Calculations on GaAl2N3 (P63mc, No. 186) (at 12 GPa) with PET-OMat-S (machine-learned potential) yield an average κL at 300 K of 169.4 W/(m·K), a κL perpendicular to c at 300 K of 199.4 W/(m·K), a κL,c(300 K) of 109.5 W/(m·K) and an average lattice thermal conductivity of the isotopically pure crystal at 300 K of 180.2 W/(m·K).

Calculations on mercury(II) cyanamide (HgCN2) (R-3m, No. 166) with HSE06 hybrid DFT yield a computed energy band gap of 1.78 eV.

With DFT-LDA, we obtain for Fe2Co (Cmmm, No. 65) a computed energy band gap of 0.00 eV.

With HSE06+D3(BJ), we obtain for 1T-vanadium ditelluride (-4.5% biaxial strain in the (0001) plane, other dimensions held) a mean density of states in a window of roughly ±0.2 eV centred on EF of 0.368 states/eV per atom, a spin polarization near the Fermi level of 49.12 %, a maximum local spin moment of 1.759 Bohr magnetons, a strain energy Es of 40.99 meV/atom and an average in-plane stress (σxx + σyy)/2 (tensile > 0) of -7.072 GPa.

Calculations on CsKAgSb (Ama2, No. 40) with PET-OMAD-S (machine-learned potential) yield a Debye temperature from elastic constants of 138.4 K.

With DFT-LDA, we obtain for LaAl2LuO6 (P3m1) a mean atomic volume of 11.8 Å3/atom.

With r2SCAN meta-GGA, we obtain for Li4Rh4PbSi3 (I4mm, No. 107) an E_f of -0.59 eV per atom.

With r²SCAN+SOC, we obtain for AgCuAl (Ama2, No. 40) a mean atomic volume of 14.4 Å3/atom.

With DFT (PBEsol), we obtain for Sc6Se5S (P-62m, No. 189) a computed energy band gap of 0.00 eV.

With HSE06 hybrid DFT, we obtain for monoclinic copper germanium sulfide (Cc, No. 9) a computed direct band gap of 1.243 eV. In the lab, it shows a band gap of 1.59 eV (exciton photoluminescence).

With r2SCAN meta-GGA, we obtain for Cd3Zn2SeTe4 (R3m, No. 160) a mean atomic volume of 31.2 Å3/atom.

Calculations on LaAlSb2S6 (R3m, No. 160) with HSE06+D3(BJ) yield a computed energy band gap of 1.31 eV.

With RS-DDH, we obtain for wurtzite-stannite copper zinc silicon sulfide (+2.25% uniaxial strain along [001]) a computed energy band gap of 2.61 eV. As measured, unstrained Cu2ZnSiS4 (orthorhombic, wurtzite-derived, Pmn21) has a band gap of 3.25 eV.

Calculations on NaCu3SSe (P3m1, No. 156) with HSE06 hybrid DFT yield a Debye temperature from elastic constants of 140.7 K.

With SevenNet-l3i5 (machine-learned potential), we obtain for MgAl2HfO6 (R3, No. 146) an E_f of -3.06 eV per atom.

With mBEEF, we obtain for Ta3Cu2 (I4/mmm, No. 139) a mean density of states in a window of roughly ±0.2 eV centred on EF of 0.550 states/eV per atom.

Calculations on ordered TiSe1.75S0.25 (Cm, No. 8) with r²SCAN+rVV10 yield a mean atomic volume of 22.1 Å3/atom.

With PET-MAD-S 1.6 (machine-learned potential), we obtain for MgVGe (P4/nmm) (at 6 GPa) a frequency of the lowest Γ-point optical mode (negative values denote imaginary frequencies) of 136.3 1/cm.

With DFT (PBEsol), we obtain for Mg2Y (Fd-3m, No. 227) (remark: without LO-TO splitting) an ω_max(Γ) of 341 1/cm.

Calculations on Ga4B2As3Sb3 (P3m1, No. 156) with r2SCAN meta-GGA yield a lattice constant a of 3.995 Å, a cell length c of 19.70 Å, a calculated density of 5.431 g cm⁻³, an average nearest-neighbor distance of 2.365 Å, a d_min(As–first shell) of 2.065 Å and a maximum first-shell As–neighbour separation r_max of 2.433 Å.

Calculations on ordered Mg0.75Hg0.25Se (P-43m, No. 215) with PBEsol+D3(BJ) yield a modulus of rigidity (Hill average) of 12.79 GPa, a Young's modulus (Voigt–Reuss–Hill average) of 35.44 GPa, a single-crystal elastic constant C11 of 60.50 GPa, a single-crystal elastic constant C12 of 46.86 GPa and a single-crystal elastic constant C44 of 19.46 GPa.

Calculations on Hf3TaC4 (I4/mmm, No. 139) with DFT-LDA (remark: doubtful: it includes the strain energy of another functional's geometry) yield an E_f of -0.95 eV per atom.

With HSE06 hybrid DFT, we obtain for Nb6PdRh (Pm-3, No. 200) (remark: doubtful: it includes the strain energy of another functional's geometry) an E_f of -0.31 eV per atom.

With PET-OMat-S (machine-learned potential), we obtain for Sc2AgAl (P4/mmm, No. 123) a modulus of rigidity (Hill average) of 35.84 GPa, a Young's modulus (Voigt–Reuss–Hill average) of 93.10 GPa, a single-crystal elastic constant C11 of 102.6 GPa, a single-crystal elastic constant C12 of 51.55 GPa, a single-crystal elastic constant C13 of 72.79 GPa and a single-crystal elastic constant C33 of 100.9 GPa.